Zr₆FeZn₂ [#189] by GGA-PBE -> cell volume per atom 19.8 Å3/atom
terbium sesquioxide [#182] by r²SCAN -> cell volume per atom 15.5 Å3/atom; vs measured: Tb2O3 (C2/m): volume 14.19 Å³/atom (diffraction)
KAgO [Cmc21] by r²SCAN -> cell volume per atom 24.8 Å3/atom; vs measured: KAgO (I-4m2): volume 22.20 Å³/atom (diffraction)
AgCuF₃ [#140] by r²SCAN -> cell volume per atom 12.1 Å3/atom
Hg₃S₂F₂ [#199] by r²SCAN -> cell volume per atom 19.6 Å3/atom; vs measured: volume 19.26 Å³/atom (diffraction)
Cs₃Mo₂Cl₉ [#160] by r2SCAN+U -> cell volume per atom 31.0 Å3/atom; vs measured: Cs3Mo2Cl9 (P63/mmc): volume 29.37 Å³/atom (diffraction)
CsLu2S2I3 [C2/m] by GGA-PBE -> cell volume per atom 37.5 Å3/atom
Cs2AgVS4 [Fddd] by GGA-PBE -> cell volume per atom 32.8 Å3/atom; vs measured: volume 30.87 Å³/atom (diffraction)
Na₅Mn₃F₁₂ [#2] by r2SCAN+U -> cell volume per atom 12.5 Å3/atom
Fe(OH)₂F [#8] by r²SCAN -> cell volume per atom 10.1 Å3/atom
La₂NiCrO₆ [#2] by r2SCAN+U -> cell volume per atom 11.7 Å3/atom
NaCu₃O₄ [#223] by GGA-PBE -> cell volume per atom 10.3 Å3/atom
MnTiSe₄ [#10] by r2SCAN+rVV10 -> cell volume per atom 21.6 Å3/atom
Ni₁₂Fe₁₁TiO₃₂ [#166] by r2SCAN+U -> cell volume per atom 10.3 Å3/atom
Pb₂NiMoO₆ [#225] by r2SCAN+rVV10 -> cell volume per atom 12.3 Å3/atom
HfCu [#129], no spin by GGA-PBE -> cell volume per atom 17.1 Å3/atom
Cr3AlB2 [Pmm2] by r²SCAN -> cell volume per atom 10.2 Å3/atom
KMn₂As₂ [#139] by r²SCAN -> cell volume per atom 22.7 Å3/atom
InTaF₆ [#225] by HSE -> cell volume per atom 26.7 Å3/atom
Ti₃HgH₃ [#223] by GGA-PBEsol -> cell volume per atom 10.7 Å3/atom
CsScO₂ [#15] by r²SCAN -> cell volume per atom 30.4 Å3/atom
potassium hexafluoroarsenate [#148] by HSE -> cell volume per atom 18.8 Å3/atom; vs measured: KAsF6 (R-3m): volume 14.11 Å³/atom (diffraction)
I-copper(I) tetrathiomolybdate by r2SCAN+rVV10 -> cell volume per atom 20.8 Å3/atom
Rb₃CrI₅Cl [#6] by r2SCAN+rVV10 -> cell volume per atom 40.2 Å3/atom
K2NiF4-type Rb₂MgF₄ by r2SCAN+rVV10 -> cell volume per atom 15.8 Å3/atom
TiGeTe₂Se [#62] by r2SCAN+D4 -> cell volume per atom 27.5 Å3/atom
Y₁₃Rh₄Sb₉Te₄ [#146] by r²SCAN -> cell volume per atom 27.8 Å3/atom
SrEuRu₄P₄ [#123] by r²SCAN -> cell volume per atom 17.9 Å3/atom
RbBeB₃O₆ [#1] by r2SCAN+rVV10 -> cell volume per atom 11.9 Å3/atom
Hf₅Au₄Al [#85] by GGA-PBE -> cell volume per atom 19.6 Å3/atom
V₃O₂ [#11] by r²SCAN -> cell volume per atom 10.4 Å3/atom
KNiO₂ [#12] by r2SCAN+U -> cell volume per atom 11.8 Å3/atom